DFT results

- yttrium hafnate pyrochlore, -3% (001) biaxial strain, out-of-plane dimension fixed: MACE-MPA-0+D3(BJ) (machine-learned potential) E(ε) − E(0) 36.26 meV per atom, half-trace of the in-plane stress tensor (compression negative) -15.93 GPa
- TaScBa2O6 (P4/mmm, tetragonal): PBEsol a 4.085 Å, unit-cell edge length c 8.278 Å, density 7.172 g cm⁻³, mean nearest-neighbour distance 2.163 Å
- SnPb (P4/mmm, tetragonal): optB88-vdW atomic volume 33 Å^3/atom
- ordered Ga0.5In0.5As0.5Sb0.5 (R3m, rhombohedral): vdW-DF-cx atomic volume 29 Å^3/atom
- ordered Hf0.5Zr0.5STe0.5Se0.5 (Pm, monoclinic), (001)-plane biaxial strain: -3.6%: CHGNet 0.3.0+D3(BJ) (machine-learned potential) E(ε) − E(0) 8.974 meV per atom, half-trace of the in-plane stress tensor (compression negative) -1.772 GPa
- MgZnSe2 (P3m1), +1.6% biaxial strain in the (0001) plane, other dimensions held: PBEsol+D3(BJ) (remark: without LO-TO splitting) highest phonon wavenumber at q = 0 (without LO–TO splitting) 300 cm^-1
- CoRuSi2 (P2_1, monoclinic): PBE net spin moment 0.2 Bohr magnetons per atom
- ZrSiC2 (R3m, rhombohedral), lattice parameters set to TiSiC2 values: BLYP hole effective mass m_h* harmonically averaged over directions 0.701 m₀
- ordered BaS0.5Te0.5 (R-3m, rhombohedral), lattice parameters set to Eu2STe values: PBEsol mean nearest-neighbour distance 2.970 Å, mean distance between the barium site and the 6 closest atoms 3.025 Å
- ordered Cd0.75Zn0.25Se (P3m1, trigonal): PBEsol atomic volume 27 Å^3/atom
- TiBaSe2H2 (Pmm2, orthorhombic): HSE06 calculated energy gap 1.2 eV
- HfSnSi2O8 (Pmmm): MACE-MPA-0 (machine-learned potential) formation energy -2.5 eV/atom
- Ag3AsSe3 (R3c, rhombohedral): PW91 calculated energy gap 0.8 eV
- SnCdTi4C2 (P-6m2, hexagonal), lattice parameters set to Zr4CdSnC2 values: LDA near-Fermi-level density of states (DOS, window half-width ≈ 0.2 eV) 0.673 states/eV per atom
- Fe9Re (P-6m2, hexagonal): PET-OMat-S (machine-learned potential) compression modulus 132 GPa
- ordered KTa0.5Nb0.5O3 (P4/mmm, tetragonal): MACE-MPA-0 (machine-learned potential) formation energy -2.7 eV/atom
- SnBiSbTe4, sheet: PET-MAD-S 1.6 (machine-learned potential) (remark: without LO-TO splitting) highest phonon wavenumber at q = 0 (without LO–TO splitting) 169 cm^-1
- cobalt aluminide (CoAl) (Cm, monoclinic): PBEsol atomic volume 12 Å^3/atom
- ordered Zr0.5Ti0.5CoSi2 (Pm, monoclinic), (100)-plane biaxial strain: +2%: PBEsol maximum first-shell Co–neighbour separation r_max 2.578 Å, strain perpendicular to the (100) plane -1.547 %
- ZrPtSi2 (Pmn21), -1.5% biaxial strain in the (001) plane: PBEsol maximum first-shell Zr–neighbour separation r_max 3.516 Å, strain perpendicular to the (001) plane 1.584 %
- SnSi2 (Imm2), +3.38% shear strain between [010] and [001]: PBE (remark: doubtful: the gap is so narrow that the bands may be inverted) electron effective mass m* 0.21 m₀
- cristobalite-like boron phosphate: SevenNet-0+D3(BJ) (machine-learned potential) atomic volume 11 Å^3/atom [measured: volume = 10.38 Å³/atom (diffraction)]
- TiGe (F-43m, cubic): PBE atomic volume 25 Å^3/atom
- CaCl2-type platinum dioxide, (001)-plane biaxial strain: +1.2%: r2SCAN softest optical mode frequency at q = 0 (negative if unstable) 172.7 cm^-1
- WHfO5 (Pmc2_1, orthorhombic): PBEsol atomic volume 17 Å^3/atom
- Mo2S3Se (Pm): PBE0@PBE calculated energy gap 1.9 eV [measured: Mo2S3Se (alloy, P63/mmc): optical gap = 1.79 eV (1 layer, photoluminescence)]
- ordered In0.8Al0.2As (R3m, rhombohedral): MACE-MPA-0 (machine-learned potential) atomic volume 28 Å^3/atom
- high quartz (silica), +1.6% (0001) biaxial strain, out-of-plane dimension fixed: HSE06@PBE calculated minimum direct band gap 7.543 eV [measured: unstrained SiO2 (P42/mnm): optical gap = 8.75 eV (single crystal, 290 K, optical absorption threshold)]
- ordered Si0.5Sn0.5 (F-43m, cubic): PBEsol calculated minimum direct band gap 0.626 eV
- CuCoNi2 (F-43m): PET-OMat-S (machine-learned potential) (remark: without LO-TO splitting) highest phonon wavenumber at q = 0 (without LO–TO splitting) 262 cm^-1
- AlTa5C6 (Pmmm, orthorhombic): PBE formation energy -0.5 eV/atom
- SnPdCdLi (F-43m, cubic): PBEsol formation energy -0.5 eV/atom